DFT results

orthorhombic Ga4Al2P4S3 in Pmn2_1, No. 31
functional: r²SCANh
remark: without LO-TO splitting
highest optical phonon frequency at Γ: 560 cm⁻¹

monoclinic ordered Rb0.5K0.5BaTiNbO6 in Pm, No. 6
functional: DFT-r2SCAN
remark: without LO-TO splitting
highest optical phonon frequency at Γ: 832 cm⁻¹

tetragonal RhVO4 in I4_1md, No. 109
functional: DFT-r2SCAN
remark: without LO-TO splitting
highest optical phonon frequency at Γ: 809 cm⁻¹

tetragonal NaBa4Ga2B8O18Br3 in P4_2nm, No. 102
functional: DFT-r2SCAN
remark: without LO-TO splitting
highest optical phonon frequency at Γ: 1431 cm⁻¹

BaSr3Mn4O12 in P-6m2
functional: r²SCAN+U
remark: without LO-TO splitting
highest optical phonon frequency at Γ: 796 cm⁻¹

tetragonal BiIn2S4 in P4/nnc, No. 126
functional: DFT-r2SCAN
remark: without LO-TO splitting
highest optical phonon frequency at Γ: 351 cm⁻¹

α-MnS
functional: r²SCAN+rVV10
remark: without LO-TO splitting
highest optical phonon frequency at Γ: 186 cm⁻¹
measured: highest zone-centre phonon = 185 cm⁻¹ (rock salt, infrared reflectance)

TaO2Br in Cmcm
functional: DFT-r2SCAN
remark: without LO-TO splitting
highest optical phonon frequency at Γ: 664 cm⁻¹

orthorhombic CaHgO2 in Cmcm, No. 63
functional: r²SCAN0
remark: without LO-TO splitting
highest optical phonon frequency at Γ: 770 cm⁻¹

In4SnS4 in Pa-3
functional: HSEsol
remark: without LO-TO splitting
highest optical phonon frequency at Γ: 332 cm⁻¹

orthorhombic CaMgMn2O4 in Pmn2_1, No. 31
functional: DFT-r2SCAN
remark: without LO-TO splitting
highest optical phonon frequency at Γ: 562 cm⁻¹

tetragonal K5MnZrTaO5F6 in P4/nmm, No. 129
functional: PBEsol+U
remark: without LO-TO splitting
highest optical phonon frequency at Γ: 860 cm⁻¹

hexagonal ScNb3O6 in P-62m, No. 189
functional: DFT-HSE06
remark: without LO-TO splitting
highest optical phonon frequency at Γ: 681 cm⁻¹

orthorhombic MgGeN2 in Pna2_1, No. 33
functional: DFT-r2SCAN
remark: without LO-TO splitting
highest optical phonon frequency at Γ: 784 cm⁻¹

orthorhombic InGa2N3 in Cmc2_1, No. 36
functional: r²SCANh
remark: without LO-TO splitting
highest optical phonon frequency at Γ: 683 cm⁻¹

tetragonal RbBa2HfO4F in I4/mcm, No. 140
functional: DFT-r2SCAN
remark: without LO-TO splitting
highest optical phonon frequency at Γ: 733 cm⁻¹

monoclinic La2YTa3O12 in C2/c, No. 15
functional: HSEsol
remark: without LO-TO splitting
highest optical phonon frequency at Γ: 827 cm⁻¹

orthorhombic FeGa2N3 in Cmc2_1, No. 36
functional: DFT-r2SCAN
remark: without LO-TO splitting
highest optical phonon frequency at Γ: 688 cm⁻¹

SrWON2 in Pna21
functional: r²SCANh
remark: without LO-TO splitting
highest optical phonon frequency at Γ: 1071 cm⁻¹

cubic CaF2 in Fm-3m, No. 225
functional: PBE0
remark: without LO-TO splitting
highest optical phonon frequency at Γ: 318 cm⁻¹
measured: highest zone-centre phonon = 320 cm⁻¹ (fluorite, Raman spectroscopy)

rhombohedral HgSiO3 in R-3, No. 148
functional: r²SCAN0
remark: without LO-TO splitting
highest optical phonon frequency at Γ: 1131 cm⁻¹

triclinic Mn4Ti3Ge5O20 in P-1, No. 2
functional: r²SCAN+U
remark: without LO-TO splitting
highest optical phonon frequency at Γ: 902 cm⁻¹

orthorhombic ZnAl3SiN5 in P222_1, No. 17
functional: DFT-r2SCAN
remark: without LO-TO splitting
highest optical phonon frequency at Γ: 990 cm⁻¹

TaVO5 in P21/c
functional: r²SCAN+U+rVV10
remark: without LO-TO splitting
highest optical phonon frequency at Γ: 1065 cm⁻¹

orthorhombic Ti3O3F6·H2O in Cmm2, No. 35
functional: r²SCANh
remark: without LO-TO splitting
highest optical phonon frequency at Γ: 3922 cm⁻¹

rhombohedral NaBiTi2O6 in R3, No. 146
functional: r²SCANh
remark: without LO-TO splitting
highest optical phonon frequency at Γ: 837 cm⁻¹

orthorhombic WTe2O7 in Pmn2_1, No. 31
functional: r²SCAN+D4
remark: without LO-TO splitting
highest optical phonon frequency at Γ: 945 cm⁻¹

orthorhombic CaAgVO4 in Pnma, No. 62
functional: DFT-r2SCAN
remark: without LO-TO splitting
highest optical phonon frequency at Γ: 889 cm⁻¹

CdTiMoO6 in P3
functional: r²SCANh
remark: without LO-TO splitting
highest optical phonon frequency at Γ: 834 cm⁻¹

Zr2TiN4 in Pnma
functional: DFT-HSE06
remark: without LO-TO splitting
highest optical phonon frequency at Γ: 840 cm⁻¹

BaSr7Ga4Nb4O24 in P-4
functional: PBE0
remark: without LO-TO splitting
highest optical phonon frequency at Γ: 850 cm⁻¹

cubic TlNbO3 in Fd-3m, No. 227
functional: DFT-HSE06
remark: without LO-TO splitting
highest optical phonon frequency at Γ: 849 cm⁻¹